Simulation summary

Compound & Symmetry & Case & experimental value & Functional & Volume [Å³ per atom] \\
\hline
ordered Cd₀.₂₅Zn₀.₇₅Te & P4̄3m, no. 215 & - & - & r2SCAN+rVV10 & 29.7 \\
β-strontium orthosilicate & - & - & - & r2SCAN & 14.0 \\
cubic pyrochlore calcium pyroniobate & - & - & volume = 12.56 Å³/atom (diffraction) & r2SCAN & 12.9 \\
HfNb₂C₃ & P3̄m1, no. 164 & - & - & r2SCAN & 11.6 \\
NiCoTe₂ & Ibam, no. 72 & - & - & r2SCAN+rVV10 & 21.5 \\
InCrTe₄ & C2/m, no. 12 & - & - & r2SCAN+rVV10 & 28.1 \\
TiBr2 & P-3m1 & - & - & r2SCAN+U+rVV10 & 27.2 \\
MgZnSi₂As₄ & I4̄, no. 82 & - & - & r2SCAN & 22.4 \\
rock-salt LaSe & Fm-3m & - & volume = 27.65 Å³/atom (diffraction) & r2SCAN+rVV10 & 28.1 \\
Ni₃Si₀.₅Sn₀.₅ & Pm3̄m, no. 221 & random alloy & - & r2SCAN & 11.5 \\
Ca2NiCu & R3m & - & - & r2SCAN+rVV10 & 25.2 \\
Zr0.75Ru0.25O2 & P21/c & random alloy & - & r2SCAN & 11.6 \\
MoSTe & P6₃/mmc, no. 194 & random alloy & - & r2SCAN+rVV10 & 22.3 \\
ordered Mg₀.₇₅Cd₀.₂₅Te & P4̄3m, no. 215 & - & - & r2SCAN+rVV10 & 33.7 \\
V₃Si₀.₅Sb₀.₅ & Pm3̄n, no. 223 & random alloy & - & r2SCAN & 13.8 \\
calcium orthogermanate & Pnma, no. 62 & - & volume = 14.46 Å³/atom (295 K, diffraction) & r2SCAN & 14.4 \\